Computed values

Compound & Symmetry & Case & Method & Remark & Result & observed \\
\hline
BaSrTi2O6 & Pmm2 & +0.75% uniaxial strain along [100] & rigid-ion Morse (force field) & doubtful & volume 12 Å³ per atom & - \\
nickel tungstate (NiWO$_4$) & P2/c & +1% uniaxial strain along [100] & B3LYP & not the ground state & largest local magnetic moment (spin contribution) 1.686 Bohr magnetons & unstrained NiWO4 (P2/c): ordered moment = 2.25 μB (single crystal, for Ni, single-crystal neutron diffraction) \\
Al$_2$LuLaO$_6$ & P4/mmm & at 10 GPa & PET-OMAD-S (machine-learned potential) & - & volume 10 Å³ per atom & - \\
layered LiCoO2 & R-3m & -1% biaxial strain in the (11-20) plane & PET-MAD-S 1.6 (machine-learned potential) & - & E(ε) − E(0) 1.580 meV/atom; direction-averaged in-plane stress σ$_{ip}$ (positive for tension) -3.277 GPa & - \\
Ni$_2$CoSi$_6$ & Immm & -0.5% biaxial strain in the (001) plane & GFN1-xTB (tight binding) & - & volume 14 Å³ per atom & - \\
GaIn$_3$P$_4$ & P-43m & - & r2SCAN & - & computed lowest direct band-gap energy E$_{dir}$ 1.201 eV & In0.75Ga0.25P (P63mc): band gap = 1.6 eV (nanostructure, 10 K, photoluminescence assigned to band-to-band emission) \\
Li$_6$NBr$_3$ & Fm-3m & - & PET-OMat-S (machine-learned potential) & - & volume 18 Å³ per atom & volume = 17.59 Å³/atom (diffraction) \\
bismuth oxyselenide (Bi$_2$O$_2$Se) & I4/mmm & +4.5% uniaxial strain along [001] & MACE-MPA-0+D3(BJ) (machine-learned potential) & - & E(ε) − E(0) 12.16 meV/atom; longitudinal stress in uniaxial tension (+) or compression (−) 4.535 GPa & - \\
FeMgCaH$_6$ & F-43m & - & PBE & - & average electron effective mass 0.91 m0 & - \\
NiPd$_5$Ge$_3$ & Amm2 & - & MACE-MPA-0 (machine-learned potential) & - & volume 15 Å³ per atom & - \\
BaCaTi2O6 & Pmm2 & - & MACE-MPA-0 (machine-learned potential) & - & formation energy per atom -3.2 eV per atom & - \\
CsCl-type potassium iodide & - & - & SevenNet-l3i5 (machine-learned potential) & - & formation energy per atom -1.5 eV per atom & KI (NaCl type, Fm-3m): formation enthalpy = -327.6 kJ/mol (298 K) \\